Compound	Symmetry	Case	Method	Remark	Result	experiment
Sc2O3	R-3c	-3% uniaxial strain along [1-100]	DFT-PBEsol	-	energy relative to the unstrained cell 7.599 meV/atom; uniaxial stress, positive in tension -6.999 GPa	-
L21 LaAu2In	-	-	r²SCAN+rVV10	doubtful: it includes the strain energy of another functional's geometry	formation energy -0.77 eV per atom	-
Ga4Te3S	P3m1	-	PBE+D3(BJ)	-	bulk modulus 29 GPa	-
Mn3SnAs	R-3m	-	DFT-PBE	not the ground state	volume 18.6 Å³ per atom	-
Ga4PAs2Sb	Pm	-3.6% biaxial strain in the (001) plane	DFT-PBE	-	lattice constant a 5.590 Å; lattice constant b 3.954 Å; lattice constant c 8.404 Å; density 5.199 g/cm³; mean distance to the nearest neighbour 2.431 Å; shortest distance from As to its first shell of neighbours 2.439 Å	-
Ca3Pb	Pm-3m	+0.8% uniaxial strain along [001]	DFT-r2SCAN	doubtful: differences from other cells or methods may come from unequal k-meshes, smearings or other settings	volume 32.1 Å³ per atom	-
HfSnSi2O8	P2	under biaxial strain of +2% in the (010) plane, other dimensions fixed	DFT-PBE	doubtful	hole mass (harmonic mean over directions) 2.873 m_e; energy relative to the unstrained cell 9.803 meV/atom	-
SnHf2MoS8	P3m1	-	DFT (LDA)	-	density of states within about 0.4 eV of the Fermi level 0.224 states/eV per atom	-
cubic CsCaBr3	-	pressurized to 1.5 GPa	DFT-PBE	-	volume 36.0 Å³ per atom	-
colquiriite LiCaAlF6	-	-1% equibiaxial strain in (0001)	DFT-PBE	-	strain normal to the (0001) plane 0.936 %	-
Pb3GeSn2	Cm	-	MACE-MPA-0 (machine-learned potential)	-	formation energy 0.18 eV per atom	-
SnGeSiS6	Cc	-	PET-OMat-S (machine-learned potential)	-	volume 25.8 Å³ per atom	-
SiO2	P6222	-	AM05	-	volume 13.9 Å³ per atom	volume 13.23 Å³/atom (diffraction)
Mn2SeTe	P-4m2	cell parameters taken from Cd2SeTe	DFT-r2SCAN	-	largest spin moment on one atom 4.514 μB	-
B2 TiZn	-	relaxed from Pmma	DFT-PBE	-	density 6.046 g/cm³; mean distance to the nearest neighbour 2.724 Å; lattice constant a 3.145 Å; shortest distance from Zn to another atom 2.724 Å	a = 3.146 Å (B2 (CsCl type))
Au2Bi	Fd-3m	-	PET-MAD-S 1.6 (machine-learned potential)	-	bulk modulus 114 GPa	-